Calculated properties

## rock-salt potassium fluoride
LDA results
v_L (polycrystal): 5.068 km s⁻¹
v_t (polycrystal): 2.749 km s⁻¹
Debye temperature derived from elastic moduli: 353.8 K
lab value: longitudinal speed of sound 4.641 km/s (298 K), transverse speed of sound 2.549 km/s (rock salt, 300 K, Hill average of single-crystal constants, ultrasonic pulse), Debye temperature 336 K (cubic)

## Sb2Si2O7 (Fd-3m)
SevenNet-0 (machine-learned potential) results
v_L (polycrystal): 7.577 km s⁻¹
v_t (polycrystal): 3.572 km s⁻¹
Debye temperature derived from elastic moduli: 541.8 K

## Ga5AlAs5Sb (P3m1)
GFN1-xTB (tight binding) results
remark: doubtful: the k-mesh, or the interpolation on it, may be too coarse
v_L (polycrystal): 4.139 km s⁻¹
v_t (polycrystal): 2.021 km s⁻¹
Debye temperature derived from elastic moduli: 232.8 K

## NiPdSi (F-43m, cubic)
PET-OMat-S (machine-learned potential) results
v_L (polycrystal): 5.207 km s⁻¹
v_t (polycrystal): 2.158 km s⁻¹
Debye temperature derived from elastic moduli: 300.9 K

## Li₂PbTl (Fm-3m, cubic)
PBEsol results
v_L (polycrystal): 2.486 km s⁻¹
v_t (polycrystal): 1.268 km s⁻¹
Debye temperature derived from elastic moduli: 153.6 K

## epsilon-iron monosilicide
CHGNet 0.3.0 (machine-learned potential) results
v_L (polycrystal): 4.655 km s⁻¹
v_t (polycrystal): 2.169 km s⁻¹
Debye temperature derived from elastic moduli: 327.5 K
lab value: Debye temperature 515 K (calorimetric)

## HgY (Pm-3m, cubic)
PET-OMAD-S (machine-learned potential) results
v_L (polycrystal): 3.236 km s⁻¹
v_t (polycrystal): 1.646 km s⁻¹
Debye temperature derived from elastic moduli: 188.9 K

## Heusler AlNi₂Ti
MACE-MPA-0 (machine-learned potential) results
v_L (polycrystal): 6.042 km s⁻¹
v_t (polycrystal): 2.954 km s⁻¹
Debye temperature derived from elastic moduli: 423.4 K
lab value: Debye temperature 411 K (Heusler)

## ScSi₃ (Pm-3m, cubic), at the lattice parameters of ScGa₃
PET-OMat-S (machine-learned potential) results
v_L (polycrystal): 5.647 km s⁻¹
v_t (polycrystal): 2.478 km s⁻¹
Debye temperature derived from elastic moduli: 320.7 K

## AsMnPt (F-43m, cubic)
PBE results
v_L (polycrystal): 3.818 km s⁻¹
v_t (polycrystal): 1.343 km s⁻¹
Debye temperature derived from elastic moduli: 173.1 K

## CdAl2O4 (Fd-3m), on the lattice of ZnAl2O4
CHGNet 0.3.0 (machine-learned potential) results
v_L (polycrystal): 7.524 km s⁻¹
v_t (polycrystal): 2.564 km s⁻¹
Debye temperature derived from elastic moduli: 406.2 K

## K2TeCl6 (Fm-3m), on the lattice of Tl2TeCl6
MACE-MPA-0 (machine-learned potential) results
v_L (polycrystal): 2.474 km s⁻¹
v_t (polycrystal): 1.243 km s⁻¹
Debye temperature derived from elastic moduli: 131.9 K